Calculated properties

At the r2SCAN meta-GGA level, Li2Ba2ZrSeS4 [C2/m] shows a mean bond length at the S site for 2-fold coordination of 2.504 Å and a mean bond length at the Se site for 2-fold coordination of 2.485 Å.

At the HSE06 hybrid DFT level, Cu7Rh [P4/mmm] shows an enthalpy of formation of 0.00 eV atom⁻¹.

According to r2SCAN meta-GGA, K2NbO3F [I4mm] has a static dielectric constant ε0 of 136.7.

At the WC level, LiZnP [P63mc] shows a mean atomic volume of 14.7 Å^3/atom. In experiments on LiZnP (F-43m), the volume is 16.08 Å³/atom (diffraction).

According to B3LYP+SOC, paraelectric barium aluminum oxide (uniaxial strain ∥ [1-100]: +1.5%) has a lowest optical-branch frequency at the BZ center (negative for an imaginary mode) of 33.34 cm-1.

At the MS-PBEl level, SrBa5B2P2O6 [P-6m2] shows a mean atomic volume of 22.2 Å^3/atom.

According to DFT (PBEsol), In4ScN5 [I-4m2] has a C33 of 168.2 GPa, a C44 of 72.02 GPa, a Voigt-Reuss-Hill Poisson ratio ν_VRH of 0.340, an isotropic aggregate VP of 5.697 km/s, an aggregate shear-wave velocity VS of 2.803 km/s and a Debye temperature ΘD from the average sound velocity of 377.8 K.

At the DFT (PBEsol) level, InZnTiHf [P4mm] (+2.4% biaxial strain parallel to (001)) shows a mean atomic volume of 18.0 Å^3/atom.